Simulation summary

CuSe (P4/nmm, no. 129) was studied in PBE+D3(BJ), where its lattice parameter a equals 3.709 Å, its lattice parameter c equals 5.237 Å, its ρ equals 6.570 g/cm^3, its mean nearest-neighbour distance equals 2.425 Å, its shortest Cu–neighbor distance in the first coordination shell equals 2.425 Å and its maximum distance from Cu to its first-shell neighbors equals 2.623 Å. In the lab, CuSe (P63/mmc) shows a density of 5.99 g/cm³ (298 K).
VTaO₄ (Cmc2₁, no. 36) was studied in CHGNet 0.3.0 (machine-learned potential) (remark: without LO-TO splitting), where its top zone-centre optical mode equals 921 cm⁻¹.
B₆N₅As (Cm, no. 8) was studied in TPSS, where its density of states within about 0.4 eV of the Fermi energy equals 0.119 states/eV per atom.
Al₃N₂As (P3m1, no. 156) was studied in LAK, where its ΔHf equals -0.78 eV atom⁻¹.
Within GGA-PBE, brookite (TiO₂) (+1.5% biaxial strain in the (100) plane) is found to have a maximum distance from Ti to its first-shell neighbors of 2.138 Å and a strain component in the direction normal to (100) of -1.396 %.
Si₂GeC (P4̄m2, no. 115) (-1.6% uniaxial strain along [110]) was studied in GGA-PBE, where its V/N equals 15.2 Å3/atom.
LaCoAgSi₂ (I4̄m2, no. 119) was studied in GGA-PBE, where its density of states within about 0.2 eV of the Fermi energy equals 0.716 states/eV per atom, its DOS spin polarization near EF equals -42.59 % and its maximum local spin moment equals 1.035 μB.
IrCuAl₆ (P6̄m2, no. 187) (at 3 GPa) was studied in PET-OMat-S (machine-learned potential), where its V/N equals 15.3 Å3/atom.
rhombohedral KNbO₃ (R3m, no. 160) (+2% biaxial strain in the (0001) plane, other dimensions held) was studied in GW (G₀W₀@PBEsol), where its computed VBM–CBM gap equals 4.43 eV.
BiSbO₄ (Cmmm, no. 65) (+0.8% uniaxial strain along [010]) was studied in GGA-PBE, where its maximum distance from Sb to its first-shell neighbors equals 2.101 Å and its average lateral strain equals -0.079 %.
Within GGA-PBE, a sheet of Mn₂Cl₃Br₃ is found to have a computed VBM–CBM gap of 0.00 eV.
Within GGA-PBEsol, TmAg₂In (Fm3̄m, no. 225) is found to have a V/N of 20.4 Å3/atom. When TmAg2In (Fm-3m) is measured, the volume is 20.24 Å³/atom (diffraction).
Within DFT-LDA, L10 MnGa (P4/mmm, no. 123) is found to have a density of states within about 0.2 eV of the Fermi energy of 0.533 states/eV per atom, an average Fermi velocity of 4.706 10⁵ m/s, a DOS spin polarization near EF of -30.43 % and a maximum local spin moment of 2.206 μB.
Within PET-MAD-S 1.6 (machine-learned potential), Hf₃Ru₃As₂P (P6̄, no. 174) (+3% biaxial strain in the (11-20) plane) is found to have a V/N of 16.3 Å3/atom.
Within PW91, LiNiO₆Br (P312, no. 149) is found to have a V/N of 10.8 Å3/atom.
TaNbAs₂ (Pmm2, no. 25) was studied in LAK (remark: doubtful: it includes the strain energy of another functional's geometry), where its ΔHf equals -0.61 eV atom⁻¹.
Within GGA-PBEsol, Sr2TiPbO6 (P4/mmm) is found to have a V/N of 13.4 Å3/atom.
Within SevenNet-l3i5 (machine-learned potential), Al₄MgZnO₈ (F4̄3m, no. 216) (-2% biaxial strain in the (111) plane) is found to have a V/N of 9.5 Å3/atom.
Within GGA-PBE, HgSiN2 (Pna21) (at 2.5 GPa) is found to have a V/N of 12.4 Å3/atom.
Ni2AlO4 (Fd-3m) was studied in r²SCAN, where its V/N equals 9.5 Å3/atom.
ZrTiSe₄ (P4/nbm, no. 125) was studied in rev-vdW-DF2, where its computed VBM–CBM gap equals 0.00 eV.
Within DFT-LDA, GeGaSbS4 (I-4m2) is found to have a V/N of 20.3 Å3/atom.
orthorhombic BaBr2 (Pnma) was studied in GGA-PBEsol, where its lowest Γ-point phonon frequency excluding acoustic modes (imaginary reported as negative) equals 28.09 cm⁻¹, its average ε∞ equals 3.853 and its long-wavelength refractive index n∞ averaged over polarisation directions equals 1.963. As measured, BaBr2 (Pnma) has a refractive index of 1.75 (orthorhombic, at 589 nm).
Within PET-OMat-S (machine-learned potential), TaWAl6 (P4/mmm) is found to have a ΔHf of -0.05 eV atom⁻¹.
zinc-blende GeC (F4̄3m, no. 216) (+3% biaxial strain in the (001) plane, other dimensions held) was studied in GGA-PBEsol, where its direction-averaged hole mass mh (harmonic mean) equals 0.328 m_e, its strain energy Es equals 27.25 meV/atom and its average of the two in-plane principal stresses (tension taken as positive) equals 11.60 GPa.
PdPtNi2 (P4mm) was studied in MACE-MPA-0 (machine-learned potential), where its lowest Γ-point phonon frequency excluding acoustic modes (imaginary reported as negative) equals 94.34 cm⁻¹.
Within GGA-PBE, RbO4I (F-43m) (at 1.5 GPa) is found to have a lattice parameter a of 8.232 Å, a ρ of 3.291 g/cm^3, a shortest Rb–neighbor distance in the first coordination shell of 3.405 Å, a maximum distance from Rb to its first-shell neighbors of 3.405 Å and a change in cell volume of -10.69 %. Experiment gives RbO4I (tetragonal H0_4, I41/a) at ambient pressure a density of 3.918 g/cm³.
Within GGA-PBEsol, CuAu-ordered CuInS2 (P-4m2) (-2% uniaxial strain along [100]) is found to have a lattice parameter c of 5.526 Å, a ρ of 4.876 g/cm^3, a mean nearest-neighbour distance of 2.329 Å, a shortest Cu–neighbor distance in the first coordination shell of 2.279 Å, a maximum distance from Cu to its first-shell neighbors of 2.282 Å and an average lateral strain of 0.664 %. Measurements on unstrained CuInS2 (roquesite, I-42d) find a density of 4.78 g/cm³ (calculated from cell, X-ray cell). Measurements on unstrained CuInS2 (P-4m2) find a = 3.932, c = 5.498 Å (single crystal, single-crystal X-ray diffraction).
Within GGA-PBEsol, HfMoN₂ (P6̄m2, no. 187) (+1.6% uniaxial strain along [1-100]) is found to have a V/N of 12.4 Å3/atom.
Within GGA-PBEsol, Cd₂HgF₆ (P3̄m1, no. 164) is found to have a bulk modulus B0 of 106 GPa.
Zn₂HgS₃ (P3m1, no. 156) was studied in GGA-PBEsol, where its V/N equals 21.2 Å3/atom.
Within vdW-DF-cx, BiSbTe₃ (P2/m, no. 10) (+2% uniaxial strain along [010]) is found to have a tension-positive uniaxial stress of 0.932 GPa.